According to r²SCAN, orthorhombic Sc4S3 [No. 65] has a ρ(300 K) for 8 nm × 8 nm wire (r2SCAN, SOC-corrected where applicable) of 57.9 μΩ-cm, a τ_Drude (300 K, r2SCAN, SOC-corrected where applicable) of 12.0 fs, a phonon-limited resistivity at 77 K from the Ziman formula (r2SCAN, including any spin-orbit correction) of 5.81 μΩ-cm, a ħω_p (r2SCAN, incl. any SOC correction) of 2.92 eV, a temperature coefficient of the phonon-limited resistivity at 300 K (r2SCAN, with any spin-orbit correction) of 0.382 % per K and a resistivity anisotropy ρ_max/ρ_min (r2SCAN, with any spin-orbit correction) of 1.83.

At the r²SCAN level, Ti2VC3 [Immm] shows a ρ(300 K) for 8 nm × 8 nm wire (r2SCAN, SOC-corrected where applicable) of 32.8 μΩ-cm, a τ_Drude (300 K, r2SCAN, SOC-corrected where applicable) of 8.0 fs, a phonon-limited resistivity at 77 K from the Ziman formula (r2SCAN, including any spin-orbit correction) of 1.91 μΩ-cm, a ħω_p (r2SCAN, incl. any SOC correction) of 4.71 eV, a temperature coefficient of the phonon-limited resistivity at 300 K (r2SCAN, with any spin-orbit correction) of 0.467 % per K and a resistivity anisotropy ρ_max/ρ_min (r2SCAN, with any spin-orbit correction) of 1.37.

At the r²SCAN level, MAX-phase GaTi2N shows a ρ(300 K) for 8 nm × 8 nm wire (r2SCAN, SOC-corrected where applicable) of 34.5 μΩ-cm, a τ_Drude (300 K, r2SCAN, SOC-corrected where applicable) of 15.7 fs, a phonon-limited resistivity at 77 K from the Ziman formula (r2SCAN, including any spin-orbit correction) of 2.10 μΩ-cm, a ħω_p (r2SCAN, incl. any SOC correction) of 3.77 eV, a temperature coefficient of the phonon-limited resistivity at 300 K (r2SCAN, with any spin-orbit correction) of 0.422 % per K and a ratio of the resistivity along the least conductive direction to that along the most conductive of 1.15.

According to r²SCAN, Zr2Nb2C3 [C2/m] has a ρ(300 K) for 8 nm × 8 nm wire (r2SCAN, SOC-corrected where applicable) of 28.3 μΩ-cm, a τ_Drude (300 K, r2SCAN, SOC-corrected where applicable) of 16.5 fs, a phonon-limited resistivity at 77 K from the Ziman formula (r2SCAN, including any spin-orbit correction) of 1.67 μΩ-cm, a ħω_p (r2SCAN, incl. any SOC correction) of 3.81 eV, a temperature coefficient of the phonon-limited resistivity at 300 K (r2SCAN, with any spin-orbit correction) of 0.458 % per K and a resistivity anisotropy ρ_max/ρ_min (r2SCAN, with any spin-orbit correction) of 2.31.

At the r²SCAN level, orthorhombic Ag4SrSi2 [No. 65] shows a ρ(300 K) for 8 nm × 8 nm wire (r2SCAN, SOC-corrected where applicable) of 20.9 μΩ-cm, a τ_Drude (300 K, r2SCAN, SOC-corrected where applicable) of 9.7 fs, a phonon-limited resistivity at 77 K from the Ziman formula (r2SCAN, including any spin-orbit correction) of 2.43 μΩ-cm, an intraband plasma energy at the r2SCAN level of 5.89 eV, a temperature coefficient of the phonon-limited resistivity at 300 K (r2SCAN, with any spin-orbit correction) of 0.365 % per K and a resistivity anisotropy ρ_max/ρ_min (r2SCAN, with any spin-orbit correction) of 1.48.

According to r²SCAN, orthorhombic rhodium monoarsenide (RhAs) [No. 62] has a ρ(300 K) for 8 nm × 8 nm wire (r2SCAN, SOC-corrected where applicable) of 58.5 μΩ-cm, an electron mean free time in the Drude model at 300 K of 8.9 fs, a phonon-limited resistivity at 77 K from the Ziman formula (r2SCAN, including any spin-orbit correction) of 9.18 μΩ-cm, an intraband plasma energy at the r2SCAN level of 3.17 eV, a temperature coefficient of the phonon-limited resistivity at 300 K (r2SCAN, with any spin-orbit correction) of 0.357 % per K and a resistivity anisotropy ρ_max/ρ_min (r2SCAN, with any spin-orbit correction) of 2.34.

According to r²SCAN, D019 Rh3Mo [No. 194] has a ρ(300 K) for 8 nm × 8 nm wire (r2SCAN, SOC-corrected where applicable) of 26.8 μΩ-cm, a τ_Drude (300 K, r2SCAN, SOC-corrected where applicable) of 10.3 fs, a phonon-limited resistivity at 77 K from the Ziman formula (r2SCAN, including any spin-orbit correction) of 2.42 μΩ-cm, a ħω_p (r2SCAN, incl. any SOC correction) of 4.92 eV, a temperature coefficient of the phonon-limited resistivity at 300 K (r2SCAN, with any spin-orbit correction) of 0.374 % per K and a resistivity anisotropy ρ_max/ρ_min (r2SCAN, with any spin-orbit correction) of 1.02.

At the r²SCAN level, Zr3Nb2Ge3 [P63/mcm] shows a ρ(300 K) for 8 nm × 8 nm wire (r2SCAN, SOC-corrected where applicable) of 40.8 μΩ-cm, a τ_Drude (300 K, r2SCAN, SOC-corrected where applicable) of 10.8 fs, a phonon-limited resistivity at 77 K from the Ziman formula (r2SCAN, including any spin-orbit correction) of 9.09 μΩ-cm, a ħω_p (r2SCAN, incl. any SOC correction) of 2.71 eV, a temperature coefficient of resistivity (TCR) due to electron-phonon scattering at 300 K of 0.366 % per K and a resistivity anisotropy ρ_max/ρ_min (r2SCAN, with any spin-orbit correction) of 3.31.

According to r²SCAN, orthorhombic La4P3S [No. 65] has a ρ(300 K) for 8 nm × 8 nm wire (r2SCAN, SOC-corrected where applicable) of 48.5 μΩ-cm, a τ_Drude (300 K, r2SCAN, SOC-corrected where applicable) of 19.0 fs, a phonon-limited resistivity at 77 K from the Ziman formula (r2SCAN, including any spin-orbit correction) of 2.92 μΩ-cm, a ħω_p (r2SCAN, incl. any SOC correction) of 3.38 eV, a temperature coefficient of the phonon-limited resistivity at 300 K (r2SCAN, with any spin-orbit correction) of 0.375 % per K and a ratio of the resistivity along the least conductive direction to that along the most conductive of 1.03.

At the r²SCAN level, MgZrAg [P4/nmm] shows a ρ(300 K) for 8 nm × 8 nm wire (r2SCAN, SOC-corrected where applicable) of 19.7 μΩ-cm, a τ_Drude (300 K, r2SCAN, SOC-corrected where applicable) of 20.6 fs, a phonon-limited resistivity at 77 K from the Ziman formula (r2SCAN, including any spin-orbit correction) of 1.87 μΩ-cm, a ħω_p (r2SCAN, incl. any SOC correction) of 4.78 eV, a temperature coefficient of the phonon-limited resistivity at 300 K (r2SCAN, with any spin-orbit correction) of 0.356 % per K and a resistivity anisotropy ρ_max/ρ_min (r2SCAN, with any spin-orbit correction) of 1.48.

According to r²SCAN, orthorhombic Pd4SrSi2 [No. 65] (spin-orbit: if heavy) has a ρ(300 K) for 8 nm × 8 nm wire (r2SCAN, SOC-corrected where applicable) of 37.4 μΩ-cm.

According to r²SCAN, orthorhombic Nb4GeC2 [No. 63] has a ρ(300 K) for 8 nm × 8 nm wire (r2SCAN, SOC-corrected where applicable) of 54.8 μΩ-cm, a τ_Drude (300 K, r2SCAN, SOC-corrected where applicable) of 9.7 fs, a phonon-limited resistivity at 77 K from the Ziman formula (r2SCAN, including any spin-orbit correction) of 5.80 μΩ-cm, a ħω_p (r2SCAN, incl. any SOC correction) of 3.26 eV, a temperature coefficient of the phonon-limited resistivity at 300 K (r2SCAN, with any spin-orbit correction) of 0.401 % per K and a ratio of the resistivity along the least conductive direction to that along the most conductive of 1.54.

At the r²SCAN level, orthorhombic La4As3S [No. 65] shows a ρ(300 K) for 8 nm × 8 nm wire (r2SCAN, SOC-corrected where applicable) of 50.4 μΩ-cm, a τ_Drude (300 K, r2SCAN, SOC-corrected where applicable) of 18.4 fs, a phonon-limited resistivity at 77 K from the Ziman formula (r2SCAN, including any spin-orbit correction) of 3.81 μΩ-cm, a ħω_p (r2SCAN, incl. any SOC correction) of 3.29 eV, a temperature coefficient of the phonon-limited resistivity at 300 K (r2SCAN, with any spin-orbit correction) of 0.360 % per K and a ratio of the resistivity along the least conductive direction to that along the most conductive of 1.02.

At the r²SCAN level, tetragonal Mo2PrSi2C [No. 123] shows a ρ(300 K) for 8 nm × 8 nm wire (r2SCAN, SOC-corrected where applicable) of 65.8 μΩ-cm, a τ_Drude (300 K, r2SCAN, SOC-corrected where applicable) of 6.1 fs, a phonon-limited resistivity at 77 K from the Ziman formula (r2SCAN, including any spin-orbit correction) of 7.03 μΩ-cm, a ħω_p (r2SCAN, incl. any SOC correction) of 3.90 eV, a temperature coefficient of the phonon-limited resistivity at 300 K (r2SCAN, with any spin-orbit correction) of 0.395 % per K and a ratio of the resistivity along the least conductive direction to that along the most conductive of 1.12.

According to r²SCAN, L21 AlNi2Sc has a ρ(300 K) for 8 nm × 8 nm wire (r2SCAN, SOC-corrected where applicable) of 18.0 μΩ-cm, a τ_Drude (300 K, r2SCAN, SOC-corrected where applicable) of 12.5 fs, a phonon-limited resistivity at 77 K from the Ziman formula (r2SCAN, including any spin-orbit correction) of 2.29 μΩ-cm, a ħω_p (r2SCAN, incl. any SOC correction) of 5.41 eV, a temperature coefficient of the phonon-limited resistivity at 300 K (r2SCAN, with any spin-orbit correction) of 0.358 % per K and a resistivity anisotropy ρ_max/ρ_min (r2SCAN, with any spin-orbit correction) of 1.00.

At the r²SCAN level, orthorhombic GaNb3C [No. 63] shows a ρ(300 K) for 8 nm × 8 nm wire (r2SCAN, SOC-corrected where applicable) of 50.9 μΩ-cm, a τ_Drude (300 K, r2SCAN, SOC-corrected where applicable) of 9.0 fs, a phonon-limited resistivity at 77 K from the Ziman formula (r2SCAN, including any spin-orbit correction) of 6.24 μΩ-cm, a ħω_p (r2SCAN, incl. any SOC correction) of 3.34 eV, a temperature coefficient of the phonon-limited resistivity at 300 K (r2SCAN, with any spin-orbit correction) of 0.390 % per K and a ratio of the resistivity along the least conductive direction to that along the most conductive of 2.26.

According to r²SCAN, tetragonal Zr4CN [No. 109] has a ρ(300 K) for 8 nm × 8 nm wire (r2SCAN, SOC-corrected where applicable) of 52.6 μΩ-cm, a τ_Drude (300 K, r2SCAN, SOC-corrected where applicable) of 10.5 fs, a phonon-limited electrical resistivity at 77 K from the Ziman formula of 4.56 μΩ-cm, a ħω_p (r2SCAN, incl. any SOC correction) of 3.30 eV, a temperature coefficient of the phonon-limited resistivity at 300 K (r2SCAN, with any spin-orbit correction) of 0.411 % per K and a resistivity anisotropy ρ_max/ρ_min (r2SCAN, with any spin-orbit correction) of 1.20.

At the r²SCAN level, WC-type vanadium nitride shows a ρ(300 K) for 8 nm × 8 nm wire (r2SCAN, SOC-corrected where applicable) of 86.0 μΩ-cm, a τ_Drude (300 K, r2SCAN, SOC-corrected where applicable) of 96.0 fs, a phonon-limited resistivity at 77 K from the Ziman formula (r2SCAN, including any spin-orbit correction) of 0.62 μΩ-cm, an intraband plasma energy at the r2SCAN level of 1.61 eV, a temperature coefficient of the phonon-limited resistivity at 300 K (r2SCAN, with any spin-orbit correction) of 0.579 % per K and a resistivity anisotropy ρ_max/ρ_min (r2SCAN, with any spin-orbit correction) of 1.10. Measurements on VN (Fm-3m) find a plasma energy of 6.4 eV (film, 300 nm, spectroscopic ellipsometry).

At the r²SCAN level, orthorhombic Zn4Ca2Sr [No. 71] shows a ρ(300 K) for 8 nm × 8 nm wire (r2SCAN, SOC-corrected where applicable) of 29.1 μΩ-cm, a τ_Drude (300 K, r2SCAN, SOC-corrected where applicable) of 7.7 fs, a phonon-limited resistivity at 77 K from the Ziman formula (r2SCAN, including any spin-orbit correction) of 5.74 μΩ-cm, a ħω_p (r2SCAN, incl. any SOC correction) of 4.73 eV, a temperature coefficient of the phonon-limited resistivity at 300 K (r2SCAN, with any spin-orbit correction) of 0.346 % per K and a ratio of the resistivity along the least conductive direction to that along the most conductive of 1.54.

According to r²SCAN, rhombohedral Pd4Li3 [No. 148] has a ρ(300 K) for 8 nm × 8 nm wire (r2SCAN, SOC-corrected where applicable) of 31.4 μΩ-cm, a τ_Drude (300 K, r2SCAN, SOC-corrected where applicable) of 20.0 fs, a phonon-limited resistivity at 77 K from the Ziman formula (r2SCAN, including any spin-orbit correction) of 2.76 μΩ-cm, a ħω_p (r2SCAN, incl. any SOC correction) of 4.19 eV, a temperature coefficient of the phonon-limited resistivity at 300 K (r2SCAN, with any spin-orbit correction) of 0.354 % per K and a ratio of the resistivity along the least conductive direction to that along the most conductive of 1.07.

According to r²SCAN, hexagonal niobium diboride has a ρ(300 K) for 8 nm × 8 nm wire (r2SCAN, SOC-corrected where applicable) of 17.4 μΩ-cm, a τ_Drude (300 K, r2SCAN, SOC-corrected where applicable) of 6.6 fs, a phonon-limited resistivity at 77 K from the Ziman formula (r2SCAN, including any spin-orbit correction) of 0.95 μΩ-cm, a ħω_p (r2SCAN, incl. any SOC correction) of 8.66 eV, a temperature coefficient of the phonon-limited resistivity at 300 K (r2SCAN, with any spin-orbit correction) of 0.437 % per K and a resistivity anisotropy ρ_max/ρ_min (r2SCAN, with any spin-orbit correction) of 1.01.

At the r²SCAN level, tetragonal Ga6TiLi [No. 123] (spin-orbit: if heavy) shows a ρ(300 K) for 8 nm × 8 nm wire (r2SCAN, SOC-corrected where applicable) of 37.3 μΩ-cm.

At the r²SCAN level, monoclinic Sc6Se5 [No. 12] shows a ρ(300 K) for 8 nm × 8 nm wire (r2SCAN, SOC-corrected where applicable) of 138.9 μΩ-cm, an electron mean free time in the Drude model at 300 K of 8.4 fs, a phonon-limited resistivity at 77 K from the Ziman formula (r2SCAN, including any spin-orbit correction) of 19.09 μΩ-cm, an intraband plasma energy at the r2SCAN level of 2.26 eV, a temperature coefficient of the phonon-limited resistivity at 300 K (r2SCAN, with any spin-orbit correction) of 0.359 % per K and a resistivity anisotropy ρ_max/ρ_min (r2SCAN, with any spin-orbit correction) of 1.15.

At the r²SCAN level, tetragonal Dy5As4S [No. 87] shows a ρ(300 K) for 8 nm × 8 nm wire (r2SCAN, SOC-corrected where applicable) of 40.0 μΩ-cm, an electron mean free time in the Drude model at 300 K of 20.1 fs, a phonon-limited resistivity at 77 K from the Ziman formula (r2SCAN, including any spin-orbit correction) of 2.84 μΩ-cm, an intraband plasma energy at the r2SCAN level of 3.61 eV, a temperature coefficient of the phonon-limited resistivity at 300 K (r2SCAN, with any spin-orbit correction) of 0.363 % per K and a resistivity anisotropy ρ_max/ρ_min (r2SCAN, with any spin-orbit correction) of 1.05.

At the r²SCAN level, Sc5Ti3N8 [R-3m] shows a ρ(300 K) for 8 nm × 8 nm wire (r2SCAN, SOC-corrected where applicable) of 31.9 μΩ-cm, a τ_Drude (300 K, r2SCAN, SOC-corrected where applicable) of 11.2 fs, a phonon-limited resistivity at 77 K from the Ziman formula (r2SCAN, including any spin-orbit correction) of 0.78 μΩ-cm, a ħω_p (r2SCAN, incl. any SOC correction) of 5.25 eV, a temperature coefficient of the phonon-limited resistivity at 300 K (r2SCAN, with any spin-orbit correction) of 0.491 % per K and a ratio of the resistivity along the least conductive direction to that along the most conductive of 1.03.

At the r²SCAN level, Zr4N [Cmce] shows a ρ(300 K) for 8 nm × 8 nm wire (r2SCAN, SOC-corrected where applicable) of 76.6 μΩ-cm, a τ_Drude (300 K, r2SCAN, SOC-corrected where applicable) of 15.7 fs, a phonon-limited electrical resistivity at 77 K from the Ziman formula of 7.63 μΩ-cm, a ħω_p (r2SCAN, incl. any SOC correction) of 2.44 eV, a temperature coefficient of the phonon-limited resistivity at 300 K (r2SCAN, with any spin-orbit correction) of 0.372 % per K and a resistivity anisotropy ρ_max/ρ_min (r2SCAN, with any spin-orbit correction) of 1.24.

At the r²SCAN level, Sr3Rh4Si4 [I-43m] shows a ρ(300 K) for 8 nm × 8 nm wire (r2SCAN, SOC-corrected where applicable) of 113.8 μΩ-cm, a τ_Drude (300 K, r2SCAN, SOC-corrected where applicable) of 12.9 fs, a phonon-limited resistivity at 77 K from the Ziman formula (r2SCAN, including any spin-orbit correction) of 10.94 μΩ-cm, an intraband plasma energy at the r2SCAN level of 2.15 eV, a temperature coefficient of the phonon-limited resistivity at 300 K (r2SCAN, with any spin-orbit correction) of 0.383 % per K and a resistivity anisotropy ρ_max/ρ_min (r2SCAN, with any spin-orbit correction) of 1.00.

According to r²SCAN, Sc3As2Se [Immm] has a ρ(300 K) for 8 nm × 8 nm wire (r2SCAN, SOC-corrected where applicable) of 29.9 μΩ-cm, a τ_Drude (300 K, r2SCAN, SOC-corrected where applicable) of 17.0 fs, a phonon-limited resistivity at 77 K from the Ziman formula (r2SCAN, including any spin-orbit correction) of 1.80 μΩ-cm, a ħω_p (r2SCAN, incl. any SOC correction) of 4.13 eV, a temperature coefficient of the phonon-limited resistivity at 300 K (r2SCAN, with any spin-orbit correction) of 0.383 % per K and a resistivity anisotropy ρ_max/ρ_min (r2SCAN, with any spin-orbit correction) of 1.07.

According to r²SCAN, monoclinic ZnMg3Ca [No. 11] has a ρ(300 K) for 8 nm × 8 nm wire (r2SCAN, SOC-corrected where applicable) of 18.2 μΩ-cm, a τ_Drude (300 K, r2SCAN, SOC-corrected where applicable) of 14.9 fs, a phonon-limited resistivity at 77 K from the Ziman formula (r2SCAN, including any spin-orbit correction) of 2.17 μΩ-cm, a ħω_p (r2SCAN, incl. any SOC correction) of 4.95 eV, a temperature coefficient of the phonon-limited resistivity at 300 K (r2SCAN, with any spin-orbit correction) of 0.361 % per K and a resistivity anisotropy ρ_max/ρ_min (r2SCAN, with any spin-orbit correction) of 1.97.

According to r²SCAN, monoclinic Rh4Ge3As [No. 6] has a ρ(300 K) for 8 nm × 8 nm wire (r2SCAN, SOC-corrected where applicable) of 26.4 μΩ-cm, a τ_Drude (300 K, r2SCAN, SOC-corrected where applicable) of 9.1 fs, a phonon-limited resistivity at 77 K from the Ziman formula (r2SCAN, including any spin-orbit correction) of 9.01 μΩ-cm, an intraband plasma energy at the r2SCAN level of 3.45 eV, a temperature coefficient of the phonon-limited resistivity at 300 K (r2SCAN, with any spin-orbit correction) of 0.348 % per K and a resistivity anisotropy ρ_max/ρ_min (r2SCAN, with any spin-orbit correction) of 10.68.

According to r²SCAN, orthorhombic Cu4LaCa [No. 71] has a ρ(300 K) for 8 nm × 8 nm wire (r2SCAN, SOC-corrected where applicable) of 31.1 μΩ-cm, a τ_Drude (300 K, r2SCAN, SOC-corrected where applicable) of 9.4 fs, a phonon-limited resistivity at 77 K from the Ziman formula (r2SCAN, including any spin-orbit correction) of 5.38 μΩ-cm, a ħω_p (r2SCAN, incl. any SOC correction) of 4.44 eV, a temperature coefficient of the phonon-limited resistivity at 300 K (r2SCAN, with any spin-orbit correction) of 0.346 % per K and a resistivity anisotropy ρ_max/ρ_min (r2SCAN, with any spin-orbit correction) of 1.90.

According to r²SCAN, A15 V3As [Pm-3n] has a ρ(300 K) for 8 nm × 8 nm wire (r2SCAN, SOC-corrected where applicable) of 99.9 μΩ-cm, a τ_Drude (300 K, r2SCAN, SOC-corrected where applicable) of 12.6 fs, a phonon-limited electrical resistivity at 77 K from the Ziman formula of 5.45 μΩ-cm, a ħω_p (r2SCAN, incl. any SOC correction) of 2.27 eV, a temperature coefficient of the phonon-limited resistivity at 300 K (r2SCAN, with any spin-orbit correction) of 0.409 % per K and a resistivity anisotropy ρ_max/ρ_min (r2SCAN, with any spin-orbit correction) of 1.00.